Li3ZnGa2AlS7 (P1, #1), P-for-S substitution
functional: r2SCAN+rVV10, against HSE06's band edges
EA − EV: 1.06 eV
depth of the defect's deepest level from the nearer band edge: 1.06 eV
E_peak of the acceptor emission: 2.36 eV
classical capture barrier height in the configuration coordinate diagram: 2.84 eV

C4N4S3 (Pbcn), (110) surface
functional: r2SCAN+rVV10
VBM depth below vacuum: 6.6 eV

NaLa3O5 (R-3m)
functional: r2SCAN
shear modulus μ: 36 GPa
E: 99 GPa

BeAl2SiP4 (I-4)
functional: HSE06
valence-band Nv*K* at the HSE06 level: 2.7
smallest principal hole effective mass (HSE06): 0.57 m_0
HSE06-calculated hole mass mh along the highest-mass direction: 0.59 m_0
minimum same-k energy spacing between the topmost valence band and the next near the valence band maximum in HSE06: 0.01 eV
assured HSE06 complexity factor for holes: 2.7
assured hole DOS mass mdh calculated with the HSE06 hybrid functional: 1.11 m_0

Na3AsTe3 (P2_13, #198)
functional: HSE06
calculated band gap: 2.0 eV

Sr2Mn2O4Se (Pnma, #62)
functional: r2SCAN
shear modulus μ: 33 GPa
E: 86 GPa

BaPr2Lu2O7 (P2_1, #4)
functional: r2SCAN
remark: 4f moments left out
magnetic moment per atom: 0.0 μB per atom

InHf3S6 (P-31m, #162)
functional: r2SCAN+rVV10
formation energy per atom: -1.6 eV atom⁻¹

MgSi2O5 (Pbcn, #60)
functional: r2SCAN
ρ: 2.80 g cm⁻³
formation energy with respect to competing phases: 34 meV atom⁻¹
atomization energy per atom: 6.17 eV atom⁻¹

ordered inverse spinel magnesium orthostannate(103) slab (P4_122, #91)
functional: r2SCAN+rVV10
remark: may be polar
surface energy σ: 1.9 J/m2

Co3ZnB (Pm-3m)
functional: r2SCAN
magnetic moment per atom: 0.8 μB per atom

Y3CTe (Pm-3m, #221)
functional: r2SCAN+rVV10
formation energy per atom: -0.7 eV atom⁻¹

monoclinic lanthanum vanadate
functional: r2SCAN
shear modulus μ: 43 GPa
E: 112 GPa

NaSr2Nb3Ru8Sn5 (P4/mmm, #123)
functional: r2SCAN+rVV10
ρ: 8.03 g cm⁻³
formation energy with respect to competing phases: 16 meV atom⁻¹
atomization energy per atom: 5.45 eV atom⁻¹
total DOS at the Fermi energy: 0.24 per eV per atom

bismuth nickelate (R3, #146)
functional: r2SCAN+U
ρ: 8.51 g cm⁻³
formation energy with respect to competing phases: 37 meV atom⁻¹

BPO4NH3(10-11) slab (P3, #143)
functional: r2SCAN+D4
remark: may be polar
surface energy σ: 1.1 J/m2

MgCdZn2S4 (Pmm2, #25)
functional: r2SCAN
average volume per atom: 22 Å^3/atom

LaRuSi (P4/nmm)
functional: r2SCAN
ρ: 6.88 g cm⁻³
formation energy with respect to competing phases: -32 meV atom⁻¹
atomization energy per atom: 5.81 eV atom⁻¹
total DOS at the Fermi energy: 0.73 per eV per atom

CsBa4Si5 (Cmcm, #63)
functional: r2SCAN+rVV10
ρ: 4.24 g cm⁻³
formation energy with respect to competing phases: 42 meV atom⁻¹
atomization energy per atom: 3.82 eV atom⁻¹
total DOS at the Fermi energy: 0.33 per eV per atom

calcio-olivine (dicalcium silicate)
functional: HSE06
formation energy per atom: -3.2 eV atom⁻¹
measured: formation enthalpy -2253 kJ/mol (γ, 298.15 K)

SrLa2O4 (R-3m), element: O, temperature: 1200, vacancies: 2
functional: PET-MAD corrected by r2SCAN+U, by classical dynamics
log10 of the O tracer diffusion coefficient (or its upper bound) at 1200 K with 2% O vacancies, from MD with a DFT-corrected potential: -7.02 cm²/s
base-10 logarithm of the partial ionic conductivity of oxygen at 1200 K with 2% of O sites unoccupied (value or upper bound): -1.37 log₁₀ of S/cm
Arrhenius barrier E_act for O diffusion at a vacancy fraction of 2% on O sites, by MD with a DFT-corrected force field: 0.77 eV

yttrium oxysulfate (C2/c, #15)
functional: an estimate of Ce³⁺'s light (PBEsol ΔSCF and a learned potential's force constants)
estimated Stokes shift for trivalent cerium: 0.22 eV
estimated FWHM of each of the two Ce³⁺ emission bands at 300 K: 194 meV

anti-Ruddlesden-Popper Sr4Sb2O
functional: G0W0 with spin-orbit coupling
calculated band gap: 1.9 eV

Zr4Mn3Fe3CoRu (P3m1), (01-12) surface
functional: r2SCAN
surface energy σ: 2.3 J/m2